Calculated properties

With GGA-PBEsol, we obtain for Pb5CdSe3Te3 [P3m1] a directional harmonic mean hole mass ⟨1/mh*⟩⁻¹ of 0.168 m0.
With r²SCAN, we obtain for La2TaN3O [Immm] (remark: doubtful) a directional harmonic mean hole mass ⟨1/mh*⟩⁻¹ of 0.403 m0.
Calculations on Ag2HfBr5I [I4mm] with r2SCAN+rVV10 (remark: doubtful) yield a directional harmonic mean hole mass ⟨1/mh*⟩⁻¹ of 1.215 m0.
Calculations on tetragonal O2Zr (+0.75% shear strain between [001] and [110]) with MS1 (remark: doubtful) yield a directional harmonic mean hole mass ⟨1/mh*⟩⁻¹ of 1.516 m0.
With r²SCAN, we obtain for As2AuBa4Cu [P4/mmm] a directional harmonic mean hole mass ⟨1/mh*⟩⁻¹ of 0.210 m0.
With r²SCAN, we obtain for Cd3Mg2SSe3Te [Cm] a directional harmonic mean hole mass ⟨1/mh*⟩⁻¹ of 0.528 m0.
With r²SCAN, we obtain for Al5InNP3As2 [Pm] a directional harmonic mean hole mass ⟨1/mh*⟩⁻¹ of 0.296 m0, a Hill-averaged shear modulus GH of 41.78 GPa, an aggregate Young's modulus Y (VRH) of 108.1 GPa, a polycrystalline Poisson's ratio ν (Hill average) of 0.293 and an empirical Vickers hardness estimate of 6.309 GPa.
With GGA-PBEsol, we obtain for CoNa2O4Sc [P2/m] a directional harmonic mean hole mass ⟨1/mh*⟩⁻¹ of 3.019 m0.
With GGA-PBEsol, we obtain for Br6HfHg3Se2 [P21/c] a directional harmonic mean hole mass ⟨1/mh*⟩⁻¹ of 1.183 m0.
Calculations on Lu3NbO7 [Pnma] with GGA-PBEsol yield a directional harmonic mean hole mass ⟨1/mh*⟩⁻¹ of 1.801 m0, a Hill-averaged shear modulus GH of 80.16 GPa, an aggregate Young's modulus Y (VRH) of 203.2 GPa, a polycrystalline Poisson's ratio ν (Hill average) of 0.268 and a longitudinal wave speed cL in a polycrystal of 5.354 km/s.
Calculations on AlAsIn3P3 [Cm] (+2.4% biaxial strain in the (010) plane, other dimensions held) with r2SCAN+D3(BJ) yield a directional harmonic mean hole mass ⟨1/mh*⟩⁻¹ of 0.184 m0.
Calculations on PSeSn [Pnna] with r2SCAN+rVV10 yield a directional harmonic mean hole mass ⟨1/mh*⟩⁻¹ of 0.515 m0.
Calculations on C4H12Br4FeP [F-43m] (at 2 GPa) with HISS yield a directional harmonic mean hole mass ⟨1/mh*⟩⁻¹ of 0.827 m0 and a maximum spin magnetic moment on a single atom of 4.045 Bohr magnetons.
Calculations on Rb2LiAuH6 [I4/mmm] (-1% uniaxial strain along [100]) with GLLB-SC (remark: doubtful) yield a directional harmonic mean hole mass ⟨1/mh*⟩⁻¹ of 1.175 m0.
Calculations on Ba2CaMoO6 [C2/m] with GGA-PBEsol (remark: doubtful: two programs disagree under PBEsol) yield a directional harmonic mean hole mass ⟨1/mh*⟩⁻¹ of 4.585 m0.
Calculations on C8H14O6Se2 [P-1] with r2SCAN+D3(BJ) (remark: doubtful) yield a directional harmonic mean hole mass ⟨1/mh*⟩⁻¹ of 3.896 m0.
Calculations on Ag2SiSe3 [Cmc21] with EV93 yield a directional harmonic mean hole mass ⟨1/mh*⟩⁻¹ of 0.800 m0.
With r2SCAN+rVV10, we obtain for CuAu-type CuGaS2 a directional harmonic mean hole mass ⟨1/mh*⟩⁻¹ of 0.424 m0. When CuGaS2 (I-42d) is measured, the hole mass is 0.69 m_e (single crystal, Hall-effect analysis).
Calculations on B2Ga2P3Sb [R3m] (+1.5% biaxial strain in the (0001) plane) with GGA-PBEsol yield a directional harmonic mean hole mass ⟨1/mh*⟩⁻¹ of 0.223 m0, an energy difference ΔE with respect to the unstrained lattice of 5.361 meV atom⁻¹ and an avg. in-plane stress (+ = tension) of 3.253 GPa.
With r2SCAN+D3(BJ)-ATM, we obtain for C12H12N2Te2 [P-1] a directional harmonic mean hole mass ⟨1/mh*⟩⁻¹ of 1.333 m0.
With r²SCAN, we obtain for Al5As3PSb [Imm2] (remark: doubtful) a directional harmonic mean hole mass ⟨1/mh*⟩⁻¹ of 0.298 m0.
With WC, we obtain for F6PbRbRh [F-43m] (at 2 GPa) a directional harmonic mean hole mass ⟨1/mh*⟩⁻¹ of 5.231 m0.
Calculations on H3LiO2 [C2/m] with r2SCAN+D4 yield a directional harmonic mean hole mass ⟨1/mh*⟩⁻¹ of 3.341 m0.
With AM05, we obtain for LaLuO3 [P3m1] (+1.5% uniaxial strain along [11-20], other dimensions held) a directional harmonic mean hole mass ⟨1/mh*⟩⁻¹ of 1.105 m0.
With r²SCAN, we obtain for ordered GeSe0.25Te0.75 [Pm] (-1.6% uniaxial strain along [100]) a directional harmonic mean hole mass ⟨1/mh*⟩⁻¹ of 0.117 m0.
Calculations on Hf3PtS8 [P-3m1] with rev-vdW-DF2 yield a directional harmonic mean hole mass ⟨1/mh*⟩⁻¹ of 0.942 m0.
With MS1, we obtain for C3H6CrN2O6 [P21/m] (remark: doubtful) a directional harmonic mean hole mass ⟨1/mh*⟩⁻¹ of 5.396 m0.
With r²SCAN, we obtain for Mg2Cd5Te7 [R3m] (+1.5% biaxial strain in the (0001) plane) a directional harmonic mean hole mass ⟨1/mh*⟩⁻¹ of 0.302 m0, an energy difference ΔE with respect to the unstrained lattice of 3.177 meV atom⁻¹ and an avg. in-plane stress (+ = tension) of 1.044 GPa.
With GGA-PBEsol, we obtain for C2CuN3 [Pnma] (+2% biaxial strain in the (001) plane, other dimensions held) (remark: doubtful) a directional harmonic mean hole mass ⟨1/mh*⟩⁻¹ of 1.068 m0.
With WC, we obtain for wolframite-type NiO4W (remark: doubtful) a directional harmonic mean hole mass ⟨1/mh*⟩⁻¹ of 2.319 m0.
With LDA, we obtain for C5H11NO2 [P21/c] (at 6 GPa) (remark: doubtful) a directional harmonic mean hole mass ⟨1/mh*⟩⁻¹ of 3.137 m0.
Calculations on BeCuGaSe3 [Cc] with GLLB-SC yield a directional harmonic mean hole mass ⟨1/mh*⟩⁻¹ of 0.410 m0.